Computed values

## BaSrZr2O6 (Pmc21)
r2SCAN meta-GGA results
average volume per atom: 14 A^3/atom

## Ga5Cr(BO3)6 (P-1)
r2SCAN meta-GGA results
average volume per atom: 9 A^3/atom

## Li2Zr5O2 (R3m, #160)
r2SCAN meta-GGA results
average volume per atom: 16 A^3/atom

## PtSn2O6 (P42/mnm)
r2SCAN+rVV10 results
average volume per atom: 12 A^3/atom

## Ti4Fe3Cd2 (I4/mmm)
r2SCAN meta-GGA results
average volume per atom: 15 A^3/atom

## InAlN2 (Pna21, #33)
r2SCAN+rVV10 results
average volume per atom: 13 A^3/atom

## zinc-blende BP (F-43m, #216)
r2SCAN+rVV10 results
average volume per atom: 12 A^3/atom
observed: volume = 11.68 Å³/atom (diffraction)

## GeSiO4 (C2221, #20)
r2SCAN meta-GGA results
average volume per atom: 14 A^3/atom

## GeOsSe (Pca21)
r2SCAN+rVV10 results
average volume per atom: 17 A^3/atom

## Th4Ge3Bi (Pm-3m, #221)
r2SCAN+rVV10 results
average volume per atom: 30 A^3/atom

## Rb2MgZn2Si2H10 (C2/c, #15)
r2SCAN meta-GGA results
average volume per atom: 16 A^3/atom

## CsRbNi18In16Sb4 (R3m, #160)
r2SCAN+rVV10 results
average volume per atom: 19 A^3/atom

## Mg11Hg4GeTe16 (P1, #1)
HSEsol results
average volume per atom: 33 A^3/atom

## Ni3In2Sb (P3m1, #156)
r2SCAN meta-GGA results
average volume per atom: 17 A^3/atom

## KSc4Zr4Nb2C9F2 (R-3m, #166)
r2SCAN meta-GGA results
average volume per atom: 13 A^3/atom

## Cs2AuTl2In4 (I4/mmm, #139)
r2SCAN+rVV10 results
average volume per atom: 33 A^3/atom

## Y2CI2 (P-3c1)
rev-vdW-DF2 results
average volume per atom: 27 A^3/atom

## CuVO4 (C2/c, #15)
r2SCAN+U results
average volume per atom: 15 A^3/atom

## CsCu3O2 (R-3m)
r2SCAN+U+rVV10 results
average volume per atom: 18 A^3/atom
observed: CsCu3O2 (P-3m1): volume = 21.65 Å³/atom (diffraction)

## Ba8Nb8C7N8 (P-4m2)
r2SCAN meta-GGA results
average volume per atom: 18 A^3/atom

## PtP2O6 (C2/c, #15)
r2SCAN meta-GGA results
average volume per atom: 14 A^3/atom

## Ba2SrAl2As2P2 (C2/c, #15)
r2SCAN meta-GGA results
average volume per atom: 28 A^3/atom

## AgAu2TaTe4 (P-42m, #111)
r2SCAN+rVV10 results
average volume per atom: 31 A^3/atom

## InSn4Te2 (R3m, #160)
r2SCAN meta-GGA results
average volume per atom: 35 A^3/atom